crystal & symmetry & case & functional & calculated band gap [eV] & experiment \\
\hline
Ag5PO4 & No. 82 & - & r²SCAN+rVV10 & 0.6 & - \\
AlF3 & No. 227 & - & r2SCAN & 9.1 & AlF3 (R-3c): band gap 11.0 eV (approximate value) \\
LaAlZrO5 & No. 2 & - & r2SCAN & 5.0 & - \\
Na5LiB6O12 & No. 1 & - & HSE06 & 8.4 & - \\
LiAlH4 & Pnma & - & HSE06 & 4.7 & - \\
ScVO3 & No. 148 & - & HSE06 & 3.0 & - \\
RbTlI2Br2 & No. 52 & - & HSE06 & 2.6 & - \\
MnO2 & Fd-3m & - & HSE06 & 3.6 & MnO2 (P42/mnm): band gap 0.26 eV (powder) \\
SnN2O6 & P21 & - & r²SCAN+rVV10 & 1.7 & - \\
AgInO(AsO4) & No. 2 & - & r²SCAN+rVV10 & 0.5 & - \\
RuWO6 & R-3 & - & r²SCAN+rVV10 & 0.0 & - \\
CsSrBr3 & No. 62 & - & r2SCAN & 5.3 & - \\
CsTlFe2O4 & P1 & - & HSE06 & 3.4 & - \\
Sn3SiO5 & No. 5 & - & r²SCAN+rVV10 & 0.2 & - \\
Sr2IrO3 & No. 71 & - & r2SCAN & 0.0 & - \\
Zr2(PO2F2)2(PO3F)(PO4)F & No. 11 & - & HSE06 & 6.4 & - \\
ZrF4 & No. 14 & - & HSE06 & 7.8 & - \\
La4CuMn3P3O4Te & Pmm2 & - & HSE06 & 1.2 & - \\
K3SnTe3 & No. 12 & - & r2SCAN & 1.6 & - \\
vacancy-ordered double perovskite Rb2ZrI6 & - & - & HSE06 & 2.5 & - \\
MnTiO3 & No. 161 & - & r²SCAN+U & 2.4 & - \\
SnSe5 & No. 12 & - & HSE06 & 0.8 & - \\
SrTiC & No. 129 & - & r2SCAN & 0.0 & - \\
Cu3Au6Ge3SiP5 & No. 7 & nonmagnetic calculation & r²SCAN+rVV10 & 0.0 & - \\